Mg2SnGeS6 in R3 by DFT-LDA => calculated smallest direct gap 1.096 eV
cubic GaIr₃ in Fm3̄m, No. 225 by BEEF-vdW => density of states within about 0.2 eV of the Fermi level 1.441 states/eV per atom, mean Fermi velocity 2.016 10⁵ m/s, spin polarisation near the Fermi level -27.37 %, largest spin moment on one atom 0.475 μB
tetragonal CaLiSb₂ in I4/mmm, No. 139 by DFT (PBEsol) (remark: without LO-TO splitting) => highest zone-center phonon 367 cm⁻¹
MnCu2B4 in Immm by r2SCAN+rVV10 (remark: doubtful) => volume 8.5 Å³ per atom
Co2Ni2Cu3 in Imm2, -1% uniaxial strain along [001] by PBEsol+DMFT => calculated band gap 0.00 eV
hexagonal FeGeHf in P6₃/mmc, No. 194 by MGGAC => magnetic moment 0.81 μB per atom
rhombohedral SbScSeTe₂ in R3m, No. 160 by rVV10 (remark: without LO-TO splitting) => highest zone-center phonon 241 cm⁻¹
monoclinic ordered Zr₂Co₂Al₀.₅Ga₀.₅ in C2/m, No. 12 by r2SCAN-L => density of states within about 0.2 eV of the Fermi level 0.967 states/eV per atom
hexagonal Ni₃Sn, at 2 GPa by PET-OMat-S (machine-learned potential) => volume 12.8 Å³ per atom; vs experiment: Ni3Sn (P63/mmc) at ambient pressure: volume 12.89 Å³/atom (diffraction)
monoclinic Ca₂InLaS₄ in P2/m, No. 10, -1.2% biaxial strain in the (001) plane by PET-OMat-S (machine-learned potential) => volume 25.4 Å³ per atom
tetragonal Ag₄Lu in I4/m, No. 87 by optB88-vdW => density of states within about 0.2 eV of the Fermi level 0.335 states/eV per atom
tetragonal Cu₄In₂ScTi in P4/mmm, No. 123, P4/mmm order with 33% unlike pairs by DFT (PBEsol) => density of states within about 0.4 eV of the Fermi level 0.638 states/eV per atom, energy relative to the P4/mmm order with 100% unlike pairs 165.7 meV/atom
cubic BiHf₆In in Pm3̄, No. 200 by AM05 (remark: doubtful: it includes the strain energy of another functional's geometry) => formation energy -0.09 eV per atom
CuCrO2 in P63/mmc, spins up-down-up-down by HSE06 hybrid DFT (remark: doubtful: the k-mesh, or the interpolation on it, may be too coarse) => energy relative to the parallel start 0.139 meV per Cr atom
tetragonal Au₅Ni₄ in I4/mmm, No. 139 by SevenNet-0 (machine-learned potential) (remark: doubtful: it relaxed to a cell whose proportions differ from the given one's by over 8%) => shear modulus (Hill average) 22.78 GPa, Young's modulus (Hill average) 65.11 GPa, elastic constant C11 183.9 GPa, elastic constant C12 149.6 GPa, elastic constant C13 142.9 GPa, elastic constant C33 156.1 GPa
tetragonal CIN in P4/nmm, No. 129 by rVV10 => lowest optical phonon at the zone centre (negative if imaginary) 51.11 cm⁻¹
monoclinic Ge₃Ti₂Zr₂ in C2/m, No. 12 by PET-OMat-S (machine-learned potential) => bulk modulus 53 GPa
tetragonal Ag₂BiGaS₄ in I4̄2m, No. 121 by DFT (PBEsol) (remark: doubtful: the cell is unstable against strain in DFT) => elastic constant C11 75.08 GPa, elastic constant C12 68.90 GPa, elastic constant C13 54.58 GPa, elastic constant C33 64.91 GPa, elastic constant C44 11.49 GPa
trigonal Al₃Co₂Pt in P3m1, No. 156 by EAM (force field) (remark: doubtful: it relaxed to a cell whose proportions differ from the given one's by over 8%) => shear modulus (Hill average) 42.00 GPa, Young's modulus (Hill average) 110.9 GPa, elastic constant C11 199.4 GPa, elastic constant C12 98.49 GPa, elastic constant C13 68.24 GPa, elastic constant C33 112.6 GPa
triclinic C₁₀H₄N₂S₂ in P1̄, No. 2, -1% biaxial strain in the (010) plane by DFT-LDA => electron effective mass 2.23 electron masses
hexagonal Co₅Y in P6/mmm, No. 191, -2% uniaxial strain along [11-20] by AM05 => density of states within about 0.2 eV of the Fermi level 1.578 states/eV per atom, spin polarisation near the Fermi level -73.39 %, largest spin moment on one atom 1.420 μB; vs experiment: unstrained Co5Y (CaCu5 type, P6/mmm): ordered moment 1.74 μB (for Co, neutron diffraction)
ilmenite-type CuO₃V in R3̄, No. 148, +4.5% uniaxial strain along [0001] by BLYP => volume 11.0 Å³ per atom
cubic perovskite SrNbO3 in Pm-3m, -0.8% biaxial strain in the (111) plane by r2SCAN meta-GGA => volume 13.1 Å³ per atom; vs experiment: unstrained SrNbO3 (Pnma): volume 13.07 Å³/atom (diffraction)
trigonal NbS₇SeW₃ in P3m1, No. 156 by rev-vdW-DF2 => lattice constant a 3.219 Å, lattice constant c 24.84 Å, density 7.061 g/cm³, mean distance to the nearest neighbour 2.441 Å, shortest distance from Nb to its first shell of neighbours 2.439 Å, longest distance from Nb to its first shell of neighbours 2.579 Å